{"compound": "ordered In₀.₂₅Ga₀.₇₅N", "space_group": "P3m1, No. 156", "system": "neutral nitrogen vacancy (site 1 of 4), 32-atom supercell", "method": "DFT-LDA", "calculated largest gap near EF [eV]": 1.206, "calculated E_LUMO − E_HOMO [eV]": 0.000, "measured": "In0.25Ga0.75N (alloy, wurtzite, P63mc): band gap = 2.71 eV (film, spectroscopic ellipsometry)"}
{"compound": "NaZn₁₃", "space_group": "Fm3̄c, No. 226", "system": "neutral zinc vacancy (12-fold site), 28-atom supercell", "method": "PBE+D3", "near-Fermi-level density of states (DOS, window half-width ≈ 0.4 eV) [states/eV per atom]": 0.236}
{"compound": "(112̄0) InSc₂N₃ surface", "space_group": "P3m1, No. 156", "system": "film thickness 6.9 Å", "method": "DFT-LDA", "electron affinity (EA) [eV]": 3.08}
{"compound": "(112̄0) PdCoOSe surface", "space_group": "R3m, No. 160", "system": "film thickness 6.3 Å", "method": "DFT-LDA", "remark": "doubtful: it includes the strain energy of another functional's geometry", "surface energy per unit area [J/m²]": 0.71}
{"compound": "CaZn₂Sb₂", "space_group": "P3̄m1, No. 164", "method": "DFT (PBEsol)", "atomic volume [Å^3/atom]": 24.7, "measured": "volume = 25.50 Å³/atom (diffraction)"}
{"compound": "ordered Hf₀.₅Zr₀.₅SiO₄", "space_group": "I4̄m2, No. 119", "system": "gallium substituting for silicon (site 1 of 2), on 1 of 6 sublattice sites", "method": "DFT (PBE)", "remark": "doubtful: the moment doesn't fit the electron count, so bands are partly filled on this k-mesh", "net magnetic moment of the simulation cell (spin only) [Bohr magnetons]": 0.795, "largest single-site spin moment (m_max) [Bohr magnetons]": 0.082}
{"compound": "HfRe₂", "space_group": "P6₃/mmc, No. 194", "system": "neutral rhenium vacancy (site 1 of 2), 36-atom simulation cell, Re-rich chemical potentials", "method": "r2SCAN meta-GGA", "defect formation energy [eV]": 3.45}
{"compound": "mohite (dicopper tin trisulfide)", "method": "MACE-MPA-0 (machine-learned potential)", "atomic volume [Å^3/atom]": 20.4, "measured": "volume = 20.06 Å³/atom (293 K, diffraction)"}